Calculations on Al1 Cu1 O2 [P63/mmc, #194] (at the lattice parameters of ScCuO2) with HSE06+D3(BJ)-ATM yield a computed lowest direct bandgap of 3.554 eV.
With LDA (VWN), we obtain for Fe1 S1 [P63mc, #186] (remark: doubtful: it includes the strain energy of another functional's geometry) a relative energy vs. the P63/mmc polymorph of 83.25 meV per atom.
With PBE+D3(BJ), we obtain for S1 Se5 Te2 Zr4 [Pm, #6] an atomic volume of 25.2 Å³/atom.
Calculations on GaAlNAs [Pmm2] (+0.75% uniaxial strain along [100]) with r2SCAN yield a distance from As to its farthest first-shell neighbor of 2.378 Å and an average Poisson strain of -0.234 %.
Calculations on O6 Pb2 Ti1 Zr1 [P4mm, #99] with PBEsol yield a unit cell dimension a of 5.634 Å, a c of 4.264 Å, a ρ of 7.968 g/cc, a mean nearest-neighbour distance of 2.038 Å, a minimum distance from Zr to its nearest neighbors of 1.984 Å and a distance from Zr to its farthest first-shell neighbor of 2.280 Å.
Calculations on ordered MoSe0.5Te1.5 [P3m1, #156] with HSE06@PBE yield a computed lowest direct bandgap of 1.299 eV.
With PBE, we obtain for As4 Ca2 Fe1 Mo1 [P-4m2, #115] (pressurized to 6 GPa) a unit cell dimension a of 3.813 Å, a c of 10.36 Å, a ρ of 5.861 g/cc, a mean nearest-neighbour distance of 2.669 Å and a mean distance between the As site and its first-shell neighbors of 2.729 Å.
Calculations on Hf1 N1 Ta1 [Pmn21, #31] (Pmn21 ordering, 42% unlike pairs) with MACE-MPA-0 (machine-learned potential) yield a Voigt–Reuss–Hill shear modulus of 96.70 GPa, an E_VRH of 253.5 GPa, a highest zone-center phonon frequency of the computed cell of 513.2 1/cm, a total energy with respect to the Pm configuration with 50% unlike-atom pairs of -7.877 meV per atom, a Poisson's ratio νH in the Hill approximation of 0.311 and a vL (polycrystal) of 4.960 km s⁻¹.
Calculations on Bi1 Ca1 Eu1 [I4/mmm, #139] with PBEsol yield a largest on-site spin moment of 6.727 μ_B.
Calculations on Cd6S2SeTe3 [Cm] (+2% biaxial strain in the (001) plane, other dimensions held) with LDA yield a mean nearest-neighbour distance of 2.627 Å, a minimum distance from S to its nearest neighbors of 2.526 Å and a distance from S to its farthest first-shell neighbor of 2.591 Å.
With PW91+U, we obtain for Cu1 O4 Rh2 [Fd-3m, #227] (pressurized to 6 GPa) (remark: doubtful: the average over energy may be far from the value at the Fermi level itself, and can even change the other way) a D(E) averaged from about 0.4 eV below to about 0.4 eV above EF of 0.630 states/eV per atom and a spin polarization around the Fermi energy of -29.63 %.
Calculations on P1 Sn1 [P-3m1, #164] with PBEsol yield a unit cell dimension a of 4.106 Å, a c of 6.780 Å, a ρ of 5.022 g/cc, a mean nearest-neighbour distance of 2.418 Å and a minimum distance from Sn to any other atom of 2.657 Å. Experimentally, P1 Sn1 (P-3m1) has a = 4.392, c = 6.04 Å (hexagonal). Experimentally, P1 Sn1 (GeP type, tetragonal, I4mm) has a density of 5.68 g/cm³ (high-pressure phase quenched to ambient, powder X-ray diffraction).
With r2SCAN, we obtain for C [R-3m, #166] (initialized in form 1 of R-3m) (remark: doubtful: it includes the strain energy of another functional's geometry) a relative energy vs. the P63/mmc polymorph of 1.48 meV per atom.
With PBE, we obtain for Mo1 P2 [C2/m, #12] ((001)-plane biaxial strain: +3%) a D(E) averaged from about 0.2 eV below to about 0.2 eV above EF of 0.333 states/eV per atom, an E_strain of 25.59 meV per atom and an average in-plane stress (tensile positive) of 8.694 GPa.
Calculations on BiVSe4 [P-6m2] with PBE+D3(BJ) yield a D(E) averaged from about 0.2 eV below to about 0.2 eV above EF of 0.560 states/eV per atom, a spin polarization around the Fermi energy of -10.73 % and a largest on-site spin moment of 1.023 μ_B.
Calculations on Mg3ZnO4 [C2/m] (-3.6% biaxial strain in the (001) plane) with PBEsol yield an atomic volume of 9.0 Å³/atom.
Calculations on Cr1 F6 Rb2 Tl1 [Fm-3m, #225] with vdW-DF-cx yield a largest on-site spin moment of 2.730 μ_B.
With r2SCAN, we obtain for C1 Si9 [I-4, #82] (+4.5% shear deformation between [100] and [001]) a computed band gap of 0.59 eV.
With optB88-vdW, we obtain for TiTa3C4 [Pmmm] an atomic volume of 10.9 Å³/atom.
Calculations on antiperovskite Sr3PbO with r²SCAN+rVV10 yield a computed band gap of 0.00 eV.
With Stillinger-Weber (force field), we obtain for ordered Cd0.75Zn0.25S [P-43m, #215] ((001)-plane biaxial strain: +0.5%) (remark: without LO-TO splitting) a highest phonon wavenumber at q = 0 (without LO–TO splitting) of 416 1/cm.
Calculations on rock-salt ScN (+2% equibiaxial strain in (001), other strain components zero) with PBE yield an E_strain of 12.66 meV per atom and an average in-plane stress (tensile positive) of 8.613 GPa.
With PBE+D3(BJ), we obtain for Al1 In1 S3 [Cm, #8] (uniaxial [010] strain of -3%, laterally clamped) a CBM effective mass of 0.38 m_e.
Calculations on Br3 Cs2 Ge2 I3 [Pmmm, #47] (pressurized to 1 GPa) with PBE yield an atomic volume of 37.9 Å³/atom.
With PBE, we obtain for double perovskite Ba2FeMoO6 (pressurized to 4.5 GPa) a D(E) averaged from about 0.2 eV below to about 0.2 eV above EF of 0.203 states/eV per atom, a spin polarization around the Fermi energy of -100 % and a largest on-site spin moment of 3.707 μ_B. As measured, Ba2FeMoO6 (Fm-3m) at ambient pressure has an ordered moment of 4.1 μB (for Fe, 10 K, neutron powder diffraction).
Calculations on C2 Ge1 Si2 Sn1 [P3m1, #156] ((0001)-plane biaxial strain: +2.4%) with PET-MAD-S 1.6 (machine-learned potential) yield an atomic volume of 16.0 Å³/atom.
With PET-OMAD-S (machine-learned potential), we obtain for LiPtAuGa [F-43m] a formation enthalpy of -0.47 eV per atom.
With PBE, we obtain for wurtzite HgTe [P63mc] (remark: doubtful) an atomic volume of 37.1 Å³/atom. Measurements on HgTe (F-43m) find a volume of 33.50 Å³/atom (diffraction).
With PBEsol, we obtain for N6 Nb4 Ta1 V1 [P4/mmm, #123] a unit cell dimension a of 3.068 Å, a c of 13.03 Å, a ρ of 9.306 g/cc, a mean nearest-neighbour distance of 2.125 Å, a minimum distance from Nb to its nearest neighbors of 2.106 Å and a distance from Nb to its farthest first-shell neighbor of 2.274 Å.
With PW91, we obtain for 4H-SiC [P63mc, #186] an atomic volume of 10.5 Å³/atom. Experimentally, SiC (R3m) has a volume of 10.35 Å³/atom (diffraction).
With PBE, we obtain for O6 Si2 Zr1 [C222, #21] ((001)-plane biaxial strain: +2.4%) a CBM effective mass of 0.68 m_e.
With MACE-MPA-0 (machine-learned potential), we obtain for O1 P1 Ta1 [P21/c, #14] (remark: doubtful: it relaxed to a cell whose proportions differ from the given one's by over 8%) an atomic volume of 14.4 Å³/atom.